- Ca$_2$Zn$_2$Sb$_2$O (P6$_3$/mmc, hexagonal): PET-OMAD-S (machine-learned potential) incompressibility 57 GPa
- Zr2AlC (R3m): r2SCAN mean density of states in a window of roughly ±0.2 eV centred on E$_F$ 0.303 states/eV per atom, Fermi velocity averaged over the Fermi surface 5.240 10⁵ m/s
- CuGaSn (P4/nmm, tetragonal): r2SCAN calculated E$_g$ 0.00 eV
- Y$_2$RuZn$_2$ (I4/mmm, tetragonal), cell parameters taken from Sc$_2$RuZn$_2$: PBEsol ρλ along the c-axis 9.820 10⁻¹⁶ Ω m²
- ordered Al$_{0.5}$In$_{0.5}$N (Pmn2$_1$, orthorhombic): PET-OMat-S (machine-learned potential) average volume per atom 13.1 Å3/atom
- Zr3SSe5 (P3m1): EV93 calculated minimum direct band gap 1.067 eV
- W3Rh (Fm-3m): LDA average volume per atom 15.1 Å3/atom
- Cu3Au-type VIr$_3$: LDA average volume per atom 13.4 Å3/atom [measured: volume 13.83 Å³/atom (diffraction)]
- BaGa2Te4 (P4/nbm), on the lattice of BaIn2Te4: r2SCAN50 calculated E$_g$ 3.45 eV
- TiV$_2$Co$_6$Sn$_3$ (Immm, orthorhombic): PET-OMat-S (machine-learned potential) lowest q = 0 optical phonon frequency ν$_{opt}$ (minus sign if imaginary) 91.13 1/cm
- Mg$_6$Ir$_2$Cu (P-3m1, trigonal): PET-OMAD-S (machine-learned potential) elastic stiffness constant C$_{44}$ 23.48 GPa, polycrystalline Poisson's ratio ν (Hill average) 0.327, longitudinal wave speed c$_L$ in a polycrystal 4.392 km s⁻¹, transverse elastic wave velocity in the polycrystal 2.228 km s⁻¹, elastic-constant Debye temperature T$_D$ 292.8 K
- ZrMo$_3$C$_4$ (I4/mmm, tetragonal): PBEsol average volume per atom 10.7 Å3/atom
- TiRu4Al3 (P4/mmm): PET-OMat-S (machine-learned potential) average volume per atom 13.8 Å3/atom
- CdHgTe2 (P-4m2), at 8 GPa: PBEsol lowest q = 0 optical phonon frequency ν$_{opt}$ (minus sign if imaginary) -26.77 1/cm
- Ti$_2$TaMo$_2$ (R-3m, rhombohedral): MACE-MPA-0 (machine-learned potential) formation energy from the elements -0.14 eV/atom
- θ-Al$_2$Cu (I4/mcm, tetragonal): r2SCAN average volume per atom 14.4 Å3/atom [measured: volume 14.96 Å³/atom (diffraction)]
- LaN (P63/mmc), on the lattice of YN: TASK mean density of states in a window of roughly ±0.2 eV centred on E$_F$ 0.104 states/eV per atom
- BaIrGe (P4/nmm, tetragonal): r2SCAN incompressibility 31 GPa
- ordered Ta$_{0.5}$Nb$_{0.5}$Mo$_3$ (Amm2, orthorhombic): r2SCAN mean density of states in a window of roughly ±0.2 eV centred on E$_F$ 0.482 states/eV per atom
- BSi$_2$P (I-42d, tetragonal), uniaxial strain ∥ [100]: +1.2%: HSE06 calculated minimum direct band gap 0.966 eV
- ordered Mg$_{0.5}$Zn$_{0.5}$Te (P-4m2, tetragonal), -0.75% equibiaxial strain in (001): r2SCAN+D4 (remark: without LO-TO splitting) highest phonon wavenumber at q = 0 (without LO–TO splitting) 309 1/cm
- Cd4SSe2Te (P-4m2), at 4 GPa: WC average volume per atom 27.3 Å3/atom
- Ge$_2$Si (Imm2, orthorhombic), uniaxial strain ∥ [001]: -3%: r2SCAN average volume per atom 21.5 Å3/atom
- skippenite (Bi2Se2Te) (R-3m): r2SCAN+D3(BJ) average volume per atom 30.8 Å3/atom [measured: volume 29.43 Å³/atom (diffraction)]
- ZrCuSn (P-6m2, hexagonal): rSCAN formation energy from the elements -0.38 eV/atom
- SrHgIn$_2$Ge (I4mm, tetragonal), -0.8% equibiaxial strain in (110): PET-MAD-S 1.6 (machine-learned potential) (remark: without LO-TO splitting) highest phonon wavenumber at q = 0 (without LO–TO splitting) 183 1/cm
- TaAu$_4$ (C2/m, monoclinic): optB88-vdW (remark: doubtful: it includes the strain energy of another functional's geometry) formation energy from the elements 0.03 eV/atom
- Cu$_3$Sn$_2$Pb (R32, rhombohedral), cell parameters taken from Ir$_3$Sn$_2$Pb: HSE06 calculated E$_g$ 0.00 eV
- ScInN2 (I41/amd): PET-OMAD-S+D3(BJ) (machine-learned potential) G$_{Hill}$ 117.4 GPa, Young's modulus (Voigt–Reuss–Hill average) 292.5 GPa, elastic stiffness constant C$_{11}$ 325.7 GPa, elastic stiffness constant C$_{12}$ 104.7 GPa, elastic stiffness constant C$_{13}$ 130.6 GPa, elastic stiffness constant C$_{33}$ 346.0 GPa
- KLaBaF6 (P-6), on the lattice of KLaPbF6: PET-MAD-S 1.6 (machine-learned potential) (remark: without LO-TO splitting) highest phonon wavenumber at q = 0 (without LO–TO splitting) 415 1/cm
- RuRh$_2$Pt (I-4m2, tetragonal), uniaxial strain ∥ [001]: +1%: PET-OMat-S (machine-learned potential) average volume per atom 14.4 Å3/atom
- NbRu$_2$Ge (Fm-3m, cubic): r2SCAN mean density of states in a window of roughly ±0.2 eV centred on E$_F$ 1.452 states/eV per atom, Fermi velocity averaged over the Fermi surface 1.828 10⁵ m/s, isotropically averaged Drude plasma energy 3.603 eV, ⟨ρλ⟩ (orientational average) 9.957 10⁻¹⁶ Ω m²